Calculated properties

## WZnN₂ in P3m1, no. 156
HSE results
total magnetic moment per atom: 0.00 μB per atom

## CsPt9AgGeSb2 in Amm2
r²SCAN results
electrical resistivity of a square nanowire 8 nm wide at 300 K (r2SCAN): 36.0 micro-ohm cm

## MoKS in P6₃/m, no. 176
r²SCAN results
crystal density: 2.60 g/cc
decomposition energy (negative if stable): 214 meV atom⁻¹
cohesive energy (E_coh): 3.88 eV/atom
DOS at the Fermi level: 0.37 per eV per atom

## Au3TaTe4 in P-43m
HSE results
computed direct band gap: 1.96 eV

## Hf₃As₄ in I-43d, no. 220
HSE results
heat of formation: -0.92 eV/atom

## ZrPdS₂ in P3m1, no. 156
HSE results
computed energy gap: 1.09 eV

## BeGe₄O₉ in C2/m, no. 12
HSE results
average volume per atom: 9.2 Å³/atom

## Al₃AuFe₃Cs₄H₁₈(140) surface in P-1, no. 2, NM calculation
r2SCAN+rVV10 results
IP: 4.12 eV

## HgSeS in P2₁3, no. 198
r2SCAN+rVV10 results
heat of formation: -0.04 eV/atom

## In₃Se₄ in R-3m, no. 166
r²SCAN results
r2SCAN square-wire resistivity ρ (w = 8 nm, T = 300 K, any SOC correction included): 93.9 micro-ohm cm
τ_Drude (300 K, r2SCAN, SOC-corrected where applicable): 4.5 fs
phonon-limited resistivity at 77 K from the Ziman formula (r2SCAN, including any spin-orbit correction): 22.60 micro-ohm cm
ħω_p (r2SCAN, incl. any SOC correction): 3.31 eV
r2SCAN phonon-limited temperature coefficient of resistivity α at 300 K with any correction for spin-orbit coupling: 0.340 % per K
resistivity anisotropy ρ_max/ρ_min: 7.47

## ZnGeAs₂ in Pna2₁, no. 33
HSE results
computed energy gap: 1.05 eV
experimental value: ZnGeAs2 (chalcopyrite, I-42d): band gap = 1.15 eV (300 K)

## NbZrYB₆ in P6mm, no. 183
r²SCAN results
elastic shear modulus: 219 GPa
Young modulus: 499 GPa

## TaC in R-3m, no. 166
r²SCAN results
average volume per atom: 11.5 Å³/atom
experimental value: TaC (Fm-3m): volume = 11.04 Å³/atom (diffraction)

## CdRe2O8 in P-3m1
optB86b-vdW results
heat of formation: -1.65 eV/atom

## ordered Sn₀.₅Si₀.₅As in P2/m, no. 10
r²SCAN results
computed energy gap: 1.44 eV

## rock-salt VH in Fm-3m
r²SCAN results
average volume per atom: 7.6 Å³/atom